First-principles data

According to DFT-PBEsol, substitutional As on the Si site (next to 2 Pd, 4 Pt and 2 Si) in Ge1 Pd1 Pt3 Si3 (Pm) (+1.5% biaxial strain in the (100) plane (indexed on the ordered cell), 16.7% As doping) has an a-axis lattice constant of 5.601 Å, a b-axis length of 3.643 Å, a lattice constant c of 6.086 Å, an avg. dopant–NN distance (8 neighbors) of 2.671 Å and a ΔV_atom/V_atom of 1.192 %.

At the PBE+D3(BJ) level, β-gold monoselenide shows an a-axis lattice constant of 7.779 Å, a b-axis length of 3.745 Å and a lattice constant c of 6.488 Å. As measured, AuSe (C2/m) has a = 8.363 Å (powder X-ray diffraction, on the paper's own axes).

At the PBE+D3(BJ) level, Re1 S4 Sn1 (P-6m2) shows an a-axis lattice constant of 3.414 Å and a lattice constant c of 11.66 Å.

According to DFT-PBEsol, monoclinic titanium monoxide has an a-axis lattice constant of 9.213 Å, a b-axis length of 4.125 Å, a lattice constant c of 5.763 Å, a density of 5.073 g/cc, an average nearest-neighbor distance of 2.020 Å and a lattice angle β of the conventional cell of 107.4 deg. As measured, it has a = 5.862, b = 4.143, c = 9.342 Å (monoclinic vacancy-ordered Ti5O5, A12/m1 setting, X-ray powder diffraction, on the paper's own axes) and a density of 4.93 g/cm³ (α, monoclinic, theoretical density).

According to DFT-r2SCAN, Y2Sc2InN5 (R-3m) has an a-axis lattice constant of 3.338 Å and a lattice constant c of 40.30 Å.

According to DFT-PBE, Mg1 O3 Zn2 (Cmc21) has an a-axis lattice constant of 3.296 Å, a b-axis length of 17.03 Å, a lattice constant c of 5.249 Å, a density of 4.578 g/cc, an average nearest-neighbor distance of 1.991 Å and an avg. distance from Mg to its 4 NNs of 1.986 Å.

According to DFT-PBEsol, Mg2 S3 Te3 Zn4 (P3m1) has an a-axis lattice constant of 4.126 Å and a lattice constant c of 20.14 Å.

According to DFT-PBEsol, Al1 B3 Cr1 (Cm) has an a-axis lattice constant of 7.315 Å, a b-axis length of 2.940 Å, a lattice constant c of 4.749 Å, a density of 4.131 g/cc, an average nearest-neighbor distance of 1.943 Å and a lattice angle β of the conventional cell of 118.7 deg.